First-principles data

vdW-DF2 gives CsHg2TlTe3Se (space group P1) (remark: doubtful: it includes the strain energy of another functional's geometry) a formation energy per atom of -0.31 eV atom⁻¹.

SG4 gives MgCd2SSe2 (space group Cmc2_1) a theoretical maximum gap around the Fermi energy of 1.369 eV and a theoretical electronic gap between occupied and empty levels of 1.369 eV.

vdW-DF-cx gives TiTe2 (space group P6_3mc) a DOS near E_F (about ±0.2 eV) of 0.519 states/eV per atom.

PBEsol gives a (11-20)-oriented surface of Rb2LiIrH6 (space group P-3m1) (slab thickness = 11.8 Å) an ionization potential (IP) of 4.09 eV.

PET-OMat-S (machine-learned potential) predicts that B substituting for C in Ba3RhC3N3 (space group P63/m) (1 in 12) has a substitutional energy of -0.40 eV.

r²SCAN gives the neutral tin self-interstitial in AuCuSn2 (space group P1) (calculated in a cell of 24 atoms) a maximum host-atom displacement of 2.596 Å.

PBEsol+DMFT gives tin at the iron position in FeAl (space group Pm-3m) (sublattice concentration 1/16) a largest lasting magnetic moment of any d shell in the paramagnetic regime of 0.891 μ_B and a max. instantaneous d moment of 1.842 μ_B.

PBEsol gives a neutral O vacancy (3-fold site) in ScBiRu2O6 (space group R3) (30-atom cell) (remark: doubtful: it relaxed to a cell whose proportions differ from the given one's by over 8%) a DOS near E_F (about ±0.4 eV) of 0.671 states/eV per atom.

r²SCAN predicts that bismuth at the tantalum position in A15 Ta3Au (space group Pm-3n) (sublattice concentration 1/24) has a DOS near E_F (about ±0.4 eV) of 0.921 states/eV per atom.

GAM gives neutral antisite niobium on the tungsten sublattice (site 3 of 3) in NbW3S5Se3 (space group P3m1) (calculated in a cell of 36 atoms) a DOS near E_F (about ±0.4 eV) of 0.310 states/eV per atom.

r²SCAN predicts that a (11-20)-oriented surface of MgYRh4Sb2 (space group R-3m) (slab thickness = 6.7 Å) (remark: doubtful: the cells may differ in a second way, such as a distortion that only some of them made, so their differences needn't come from the stated change) has a surface energy γ of 1.26 J/m^2.

r²SCAN predicts that a (100)-oriented surface of Zr2ZnAl (space group I4/mmm) (slab thickness = 8.6 Å) has a mean distance to the closest neighbouring atom of 2.880 Å, an extent of the slab's atomic coordinates along the surface normal of 6.502 Å and a shortest interatomic distance of 2.860 Å.

PBEsol predicts that the neutral indium self-interstitial in InGa2P3 (space group C2) (36-site supercell, all Δμ = 0 relative to the elemental phases) has a formation enthalpy of 3.64 eV.

HISS predicts that a (100)-oriented surface of KCO2H (space group Cmcm) (slab thickness = 8.8 Å) has a theoretical band gap E_g of 7.06 eV.

MACE-MPA-0 (machine-learned potential) predicts that a neutral phosphorus-site vacancy (4-fold site) in Y2Ni4CuP3 (space group P-4m2) (40-site supercell, all Δμ = 0 relative to the elemental phases) has a formation enthalpy of 2.95 eV.

PBEsol gives the (100) surface of TiNbO4 (space group Pmma) (5.8 Å film) a surface energy γ of 0.23 J/m^2.

BEEF-vdW predicts that a (10-10) film of RuZn2Si (about 10 Å thick (on the ordered crystal's own axes), with Fe for the outermost Ru) has a vacuum work function of 4.34 eV.

As measured, CuBS2 (I-42d) has an optical gap of 3.61 eV (at an unstated temperature, by diffuse reflectance, on a powder). LDA predicts that Hg substituting for B in CuBS2 (space group I-42d) (1 in 10) has a theoretical maximum gap around the Fermi energy of 1.964 eV and a theoretical electronic gap between occupied and empty levels of 0.000 eV.

MS-B86bl predicts that a film, in (100) orientation, of SrPdZnSn2 (with a thickness of about 9 Å, orientation given in the ordered crystal's own axes) has a vacuum work function of 3.77 eV.

PET-MAD-S 1.6 (machine-learned potential) gives a (11-20)-oriented surface of Mg2Au4AgAl (space group R-3m) (slab thickness = 11.4 Å) a surface energy γ of 0.94 J/m^2.

PET-OMat-S (machine-learned potential) gives Zr3NiIrPdAl3 (space group P-6) a formation energy per atom of -0.79 eV atom⁻¹.

LDA predicts that neutral antisite calcium on the barium sublattice in BaCaCuAl (space group R3m) (28-site supercell, all Δμ = 0 relative to the elemental phases) (remark: doubtful: it includes the strain energy of another functional's geometry) has a formation enthalpy of 0.08 eV.

PBE0 gives sodium at the barium position in scheelite-type BaMoO4 (sublattice concentration 1/4) a total spin magnetic moment of the cell of 1 μ_B.

PET-OMAD-S (machine-learned potential) gives a neutral In-on-Zr antisite in Zr4Au3In (space group P4/mmm) (32-atom cell, from the pure elements) a formation enthalpy of 0.61 eV.